Experimentally, Cr2WO6 (P42/mnm) has an ordered moment of 2.14 μB (for Cr, 4.2 K). At the HSEsol level, inverse trirutile Cr2WO6 (P42/mnm) (remark: not the ground state) shows a calculated widest band gap in the vicinity of the Fermi level of 2.144 eV, a calculated ε(lowest unoccupied) − ε(highest occupied) of 2.144 eV and a largest atomic spin magnetic moment of 2.862 μ_B.
According to evGW0@r2SCAN, a neutral P-on-N antisite (site 1 of 3) in B5N3P2 (R3m) (40-atom cell) has a calculated widest band gap in the vicinity of the Fermi level of 0.830 eV and a calculated ε(lowest unoccupied) − ε(highest occupied) of 0.830 eV.
According to r²SCAN, a substitutional Cd impurity at the Zn site (Cd$_{Zn}$) in ilmenite-type ZnGeO$_{3}$ (1 in 8) has a calculated widest band gap in the vicinity of the Fermi level of 2.973 eV and a calculated ε(lowest unoccupied) − ε(highest occupied) of 2.973 eV.
At the HSE06 level, a neutral Te monovacancy (V$_{Te}$) in ordered Mg$_{0.2}$Cd$_{0.8}$S$_{0.6}$Te$_{0.4}$ (I$\bar{4}$m2, #119) (30-atom cell) shows a calculated widest band gap in the vicinity of the Fermi level of 1.646 eV and a calculated ε(lowest unoccupied) − ε(highest occupied) of 1.646 eV.
At the HSE06 level, Mg$_{5}$CrSi$_{6}$O$_{18}$ (Imm2, #44) (close pair) shows a calculated widest band gap in the vicinity of the Fermi level of 3.728 eV, a calculated ε(lowest unoccupied) − ε(highest occupied) of 3.728 eV, a total spin moment per cell of 8 μ_B, a largest atomic spin magnetic moment of 3.325 μ_B and an energy change ΔE on forming the pair from isolated defects of 0.014 eV.
At the GGA-PBEsol level, a neutral Rh vacancy in a sheet of GeRhTe3 (30-atom cell) (remark: doubtful: a missing or small moment may come from starting with too little spin, or none) shows a calculated widest band gap in the vicinity of the Fermi level of 0.310 eV and a calculated ε(lowest unoccupied) − ε(highest occupied) of 0.000 eV.
When undoped LiTaO3 (R3c) is measured, the optical gap is 4.64 eV (single crystal, optical absorption). According to HSE06, a substitutional B impurity at the Li site (B$_{Li}$) in ferroelectric LiTaO$_{3}$ (R3c, #161) (1 in 8) has a calculated widest band gap in the vicinity of the Fermi level of 4.909 eV and a calculated ε(lowest unoccupied) − ε(highest occupied) of 0.000 eV.
According to GGA-PBEsol, Tl$_{2}$PbZrS$_{4}$ (C2/c, #15) has a calculated widest band gap in the vicinity of the Fermi level of 0.705 eV and a calculated ε(lowest unoccupied) − ε(highest occupied) of 0.705 eV.
At the HSE06 level, a substitutional Sn impurity at the As site (Sn$_{As}$) (site 1 of 5) in In$_{4}$Al$_{3}$P$_{2}$As$_{5}$ (Cm, #8) (1 in 15) shows a calculated widest band gap in the vicinity of the Fermi level of 1.009 eV and a calculated ε(lowest unoccupied) − ε(highest occupied) of 0.000 eV.
At the PBEsol+U level, UPb$_{2}$TeO$_{8}$ (P2$_{1}$/c, #14) shows a calculated widest band gap in the vicinity of the Fermi level of 2.649 eV and a calculated ε(lowest unoccupied) − ε(highest occupied) of 2.649 eV.
At the HSE06 level, neutral antisite In on the Al sublattice (In$_{Al}$) (site 1 of 2) in ordered In$_{0.125}$Ga$_{0.625}$Al$_{0.25}$Sb (P1, #1) (32-atom cell) shows a calculated widest band gap in the vicinity of the Fermi level of 0.506 eV and a calculated ε(lowest unoccupied) − ε(highest occupied) of 0.506 eV.
Experiment gives undoped SiO2 (phase not stated) a band gap of 9.0 eV (300 K). At the HSE06 level, Au substituting for Si in alpha-cristobalite SiO2 (P41212) (12.5% Au) shows a calculated widest band gap in the vicinity of the Fermi level of 3.148 eV, a calculated ε(lowest unoccupied) − ε(highest occupied) of 1.034 eV, a total spin moment per cell of 1 μ_B and a largest atomic spin magnetic moment of 0.297 μ_B.
At the MS-PBEl level, neutral interstitial Li (Li$_{i}$) in LiOH (P4/nmm, #129) (48-atom cell) shows a calculated widest band gap in the vicinity of the Fermi level of 4.893 eV and a calculated ε(lowest unoccupied) − ε(highest occupied) of 0.000 eV.
At the rev-vdW-DF2 level, neutral Li at an interstitial site (Li$_{i}$) in ordered In$_{0.25}$Al$_{0.75}$P (R3m, #160) (32-atom cell) shows a calculated widest band gap in the vicinity of the Fermi level of 1.254 eV and a calculated ε(lowest unoccupied) − ε(highest occupied) of 0.000 eV.
At the DD-r2SCANH level, Ti substituting for Ge in thortveitite-type Sc2Ge2O7 (C2/m) (1 in 6) shows a calculated widest band gap in the vicinity of the Fermi level of 7.637 eV and a calculated ε(lowest unoccupied) − ε(highest occupied) of 7.637 eV.
According to r²SCAN, Ga$_{2}$SSe$_{2}$ (I4$_{1}$md, #109) has a calculated widest band gap in the vicinity of the Fermi level of 2.321 eV and a calculated ε(lowest unoccupied) − ε(highest occupied) of 2.321 eV.
According to HSE06, a substitutional Sr impurity at the La site (Sr$_{La}$) (site 2 of 2) in La$_{5}$GaTe$_{8}$ (I$\bar{4}$, #82) (1 in 10) has a calculated widest band gap in the vicinity of the Fermi level of 0.895 eV and a calculated ε(lowest unoccupied) − ε(highest occupied) of 0.000 eV.
In experiments on MgTi2O5 (Cmcm), the band gap is 3.4 eV (pseudobrookite). According to r²SCAN, karrooite (MgTi$_{2}$O$_{5}$) has a calculated widest band gap in the vicinity of the Fermi level of 3.263 eV and a calculated ε(lowest unoccupied) − ε(highest occupied) of 3.263 eV.
At the GW (G0W0 from HSE06) level, a substitutional Bi impurity at the Si site (Bi$_{Si}$) in Li$_{4}$Ca$_{2}$MgSi$_{2}$N$_{6}$ (C2/m, #12) (1 in 4) (remark: doubtful) shows a calculated widest band gap in the vicinity of the Fermi level of 2.041 eV.
At the GW (G0W0 from r2SCAN) level, a neutral O monovacancy (V$_{O}$) (next to 1 Al and 2 Ta) in ScAlTa$_{2}$O$_{8}$ (P2/m, #10) (24-atom cell) shows a calculated widest band gap in the vicinity of the Fermi level of 2.080 eV and a calculated ε(lowest unoccupied) − ε(highest occupied) of 1.517 eV.
In the lab, undoped Sr2ZnTeO6 (C2/m) shows a band gap of 4.14 eV (powder, 298 K, diffuse reflectance). At the HSE06 level, a substitutional Cl impurity at the O site (Cl$_{O}$) (5-fold site) in Sr$_{2}$ZnTeO$_{6}$ (C2/m, #12) (1 in 24) shows a calculated widest band gap in the vicinity of the Fermi level of 2.432 eV and a calculated ε(lowest unoccupied) − ε(highest occupied) of 0.000 eV.
According to DD-RSH-CAM, a neutral Hf interstitial in RaHfS3 (Pm) (30-atom cell) (remark: doubtful: the moment doesn't fit the electron count, so bands are partly filled on this k-mesh) has a calculated widest band gap in the vicinity of the Fermi level of 0.445 eV, a calculated ε(lowest unoccupied) − ε(highest occupied) of 0.000 eV, a total spin moment per cell of 1 μ_B and a largest atomic spin magnetic moment of 0.433 μ_B.
According to HSE06, a neutral In monovacancy (V$_{In}$) (site 1 of 2) in TlIn$_{4}$I$_{5}$ (Immm, #71) (30-atom cell) has a calculated widest band gap in the vicinity of the Fermi level of 1.912 eV and a calculated ε(lowest unoccupied) − ε(highest occupied) of 0.000 eV.
At the r2SCAN0 level, a substitutional Ge impurity at the Sn site (Ge$_{Sn}$) in SrSn$_{2}$As$_{2}$ (R$\bar{3}$m, #166) (1 in 14) shows a calculated widest band gap in the vicinity of the Fermi level of 0.970 eV and a calculated ε(lowest unoccupied) − ε(highest occupied) of 0.970 eV.
At the HSE06 level, Nb substituting for W in CaWO4 (I41/amd) (1 in 6) shows a calculated widest band gap in the vicinity of the Fermi level of 5.006 eV, a calculated ε(lowest unoccupied) − ε(highest occupied) of 0.693 eV, a total spin moment per cell of 1 μ_B and a largest atomic spin magnetic moment of 0.255 μ_B.
At the r2SCAN0 level, a neutral Cl monovacancy (V$_{Cl}$) (5-fold site) in Rb$_{2}$TaSCl$_{5}$ (I4mm, #107) (36-atom cell) shows a calculated widest band gap in the vicinity of the Fermi level of 2.779 eV and a largest atomic spin magnetic moment of 0.727 μ_B.
At the LDA level, CaAl$_{4}$O$_{7}$ (C2/c, #15) shows a calculated widest band gap in the vicinity of the Fermi level of 3.988 eV and a calculated ε(lowest unoccupied) − ε(highest occupied) of 3.988 eV.
At the mTASK level, SiSSe (P$\bar{1}$, #2) shows a calculated widest band gap in the vicinity of the Fermi level of 4.246 eV and a calculated ε(lowest unoccupied) − ε(highest occupied) of 4.246 eV.
According to HSE06, ordered Ga$_{0.625}$Al$_{0.375}$As$_{0.125}$Sb$_{0.875}$ (Pmm2, #25) has a calculated widest band gap in the vicinity of the Fermi level of 0.892 eV and a calculated ε(lowest unoccupied) − ε(highest occupied) of 0.892 eV.
At the HSE06 level, Ga$_{7}$PAs$_{4}$Sb$_{2}$ (Imm2, #44) shows a calculated widest band gap in the vicinity of the Fermi level of 0.911 eV and a calculated ε(lowest unoccupied) − ε(highest occupied) of 0.911 eV.
At the HSE06 level, Po substituting for S in Mg2OS (Pmmn) (1 in 8) shows a calculated widest band gap in the vicinity of the Fermi level of 3.779 eV and a calculated ε(lowest unoccupied) − ε(highest occupied) of 3.779 eV.
At the DD-r2SCANH+SOC level, a substitutional S impurity at the Te site (S$_{Te}$) (next to 1 Be) in BeCd$_{4}$Te$_{5}$ (Cm, #8) (1 in 15) shows a calculated widest band gap in the vicinity of the Fermi level of 1.808 eV and a calculated ε(lowest unoccupied) − ε(highest occupied) of 1.808 eV.